## rock-salt columbium carbide (Fm-3m, no. 225)
revPBE results
atomic volume: 11.4 Å³/atom
expt.: volume = 11.16 Å³/atom (diffraction)

## SnZnSe2 (R-3m, no. 166)
MACE-MPA-0 (machine-learned potential) results
atomic volume: 23.3 Å³/atom